DFT results

Nb4MnRu in Pmmn by AM05 -> density of states within about 0.4 eV of the Fermi level 0.754 states/eV per atom
C12H12N2Te2 in P-1 by r²SCAN+D3(BJ) -> volume 11.2 Å³/atom [experiment: volume = 11.63 Å³/atom (93 K, diffraction)]
Mn3GeSn2 in P6/mmm, no spin by PBEsol+SOC -> density of states within about 0.4 eV of the Fermi level 1.681 states/eV per atom
GeSi2 in P-3m1, -1.2% biaxial strain in the (0001) plane by r²SCAN0 -> calculated band gap 1.51 eV
Ag2ZnSiO4 in Pc, -1.6% biaxial strain in the (001) plane by r2SCAN meta-GGA -> longest distance from Si to its first shell of neighbours 1.640 Å, strain normal to the (001) plane 2.002 %
La3O in R-3c by MACE-MPA-0 (machine-learned potential) -> lowest optical phonon at the zone centre (negative if imaginary) 38.56 cm⁻¹
LaSnSbO6 in P-31m by MACE-MPA-0 (machine-learned potential) -> volume 14.9 Å³/atom
SnGe4S3Te2 in R3m, +0.8% biaxial strain in the (0001) plane by DFT (PBEsol) (remark: doubtful: the gap is so narrow that the bands may be inverted) -> hole mass (harmonic mean over directions) 0.189 m_e